First-principles data

alpha-MoO3 [Pnma] by optB88-vdW → volume 12.8 Å³/atom; vs lab value: volume = 12.69 Å³/atom (diffraction)
KClO4 [Pnma] by RPBE → volume 18.6 Å³/atom; vs lab value: volume = 14.80 Å³/atom (120 K, diffraction)
skutterudite CoAs₃ by OFR2 (remark: without LO-TO splitting) → highest zone-center phonon frequency 324 cm-1
RbBO2 [R-3c] by MS2 → lattice constant a 13.139 Å, lattice constant c 7.759 Å; vs lab value: a = 13.157, c = 7.743 Å (293 K)
triclinic RuP₄ by DFT (PBEsol) → formation energy -0.53 eV/atom
C15 HoRh₂ by RPBE → volume 18.1 Å³/atom; vs lab value: volume = 17.06 Å³/atom (diffraction)
Ti₂CS MAX phase by PBE0 → lattice constant a 3.176 Å, lattice constant c 11.165 Å; vs lab value: a = 3.208, c = 11.21 Å (powder, 298 K, synchrotron X-ray diffraction)
NbBr5 [P-1] by optB86b-vdW → formation energy -0.88 eV/atom; vs lab value: NbBr5 (monoclinic): formation enthalpy = -556 kJ/mol, or -0.96 eV/atom (298 K)
monoclinic W₁₈O₄₉ [P2/m] by PBE+U → net magnetic moment 0.12 μB/atom
orthorhombic Cs₂CuCl₄ [Pnma] by r²SCANh → Debye temperature 121 K
monoclinic KCu₄AsS₄ [P2₁] by SCAN → lattice constant a 6.461 Å, lattice constant b 6.362 Å, lattice constant c 9.562 Å, cell angle β 102.89 degrees
CaTiSiO5 [C2/c] by HSEsol → computed band gap 4.79 eV
tetragonal Fe₂As [P4/nmm] by RPBE (remark: in its own antiferromagnetic order) → net magnetic moment 0.00 μB/atom
orthorhombic PbHfO₃ [Pbam] by r2SCAN meta-GGA → formation energy -2.78 eV/atom
palladosilicide (Pd₂Si) by r²SCAN+rVV10 → net magnetic moment 0.00 μB/atom
trigonal Cs₃Bi₂Br₉ [P3̄m1] by SCAN → computed band gap 2.71 eV; vs lab value: optical gap = 2.66 eV (powder, diffuse reflectance)
kesterite-type Cu₂ZnGeSe₄ by revPBE → lattice constant a 5.719 Å, lattice constant c 11.358 Å; vs lab value: a = 5.609, c = 11.043 Å (295 K, neutron powder Rietveld refinement)
chalcopyrite ZnSnAs₂ [I4̄2d] by r2SCAN meta-GGA → bulk modulus 62 GPa
chalcopyrite ZnGeAs₂ [I4̄2d] by DFT-LDA → volume 21.7 Å³/atom; vs lab value: volume = 22.40 Å³/atom (diffraction)
Hg2SO4 [P2/c] by SCAN → lattice constant a 6.272 Å, lattice constant b 4.440 Å, lattice constant c 8.386 Å, cell angle β 91.61 degrees; vs lab value: a = 6.277, b = 4.429, c = 8.36 Å (single crystal, 295 K, single-crystal X-ray diffraction, on the paper's own axes)
orthorhombic CsPbI₂Br [Pnma] by r2SCAN meta-GGA → lattice constant a 9.030 Å, lattice constant b 11.715 Å, lattice constant c 8.700 Å
monoclinic ZnB₁₂O₁₄(OH)₁₀ [P2₁/c] by r²SCAN0 → lattice constant a 11.493 Å, lattice constant b 8.538 Å, lattice constant c 8.624 Å, cell angle β 102.48 degrees
α-NaVO₃ [C2/c] by r²SCAN+D3 → volume 13.5 Å³/atom; vs lab value: NaVO3 (Cc): volume = 13.74 Å³/atom (diffraction)
tetragonal PdPb₂ [I4/mcm] by HSE06+D3 → Debye temperature 175 K; vs lab value: Debye temperature = 152 K (calorimetric, low-temperature specific heat)